Simulation summary

DFT (LDA) run on SiC in P-6m2, hexagonal, freestanding sheet, 1L finished: calculated band gap = 2.48 eV [lab value: bulk SiC (6-layer polytype, P63mc): band gap = 3.02 eV (an indirect gap, less the exciton's binding energy, at 4.2 K, by photoluminescence)]
DFT (LDA) run on zinc indium sulfide ZnIn2S4, neutral vacant In site (VIn) (4-fold site) in a sheet, 28-atom cell, chemical potentials of the pure elements finished: ΔE_f = 3.28 eV
HSE06@PBE run on InAlPAs in R3m, rhombohedral, (11-20) surface plane, slab thickness = 4.1 Å finished: ionisation energy = 5.97 eV
DFT (PBE) run on HfZrTa2Nb2N6 in Cm, monoclinic finished: formation energy per atom = -1.30 eV atom⁻¹
SevenNet-l3i5 (machine-learned potential) run on TiTaO4 in P21/c finished: mean atomic volume = 11.6 Å³ per atom
PBE+D3(BJ) run on InAlTe3 in R-3, (0001) surface, 19.5 Å film finished: electron affinity (EA) = 5.08 eV
PBE+D3(BJ) run on MoReS4 in Cm, sheet, 1 layer finished: ⟨d_NN⟩ = 2.391 Å, thickness d from the bottommost to the topmost atom = 3.306 Å, lattice constant a = 3.100 Å, b-axis lattice constant = 5.490 Å
DFT (PBEsol) run on yttrium gallium oxide YGaO3 in R32, rhombohedral, neutral Ga-on-Y antisite defect (GaY), 40-atom host supercell finished: average nearest-neighbor outward relaxation at the defect site = -0.180 Å, largest displacement of a host atom = 0.352 Å